First-principles data

GGA-PBEsol run on TiWAl6 (Cmmm) finished: density of states N(E) averaged over approximately E_F ± 0.2 eV = 0.237 states/eV per atom, G_VRH = 105.6 GPa, polycrystalline Young's modulus (Hill) = 251.2 GPa, Poisson's ratio (Hill) = 0.189, polycrystalline longitudinal sound velocity = 7.128 km s⁻¹, speed of sound (shear waves, polycrystal) = 4.413 km s⁻¹
GGA-PBEsol run on SrCd3O4 (Pm-3m) finished: speed of sound (shear waves, polycrystal) = 2.783 km s⁻¹, Debye temperature derived from elastic moduli = 384.6 K
r2SCAN+SOC run on YGa2 (P6/mmm), at 1 GPa finished: density of states N(E) averaged over approximately E_F ± 0.2 eV = 0.354 states/eV per atom, mean magnitude of the group velocity on the Fermi surface = 6.897 10⁵ m/s
GGA-PBEsol run on CuAl (P-6m2) finished: V/N = 13.3 Å³/atom; vs observed: CuAl (C2/m): volume = 14.03 Å³/atom (diffraction)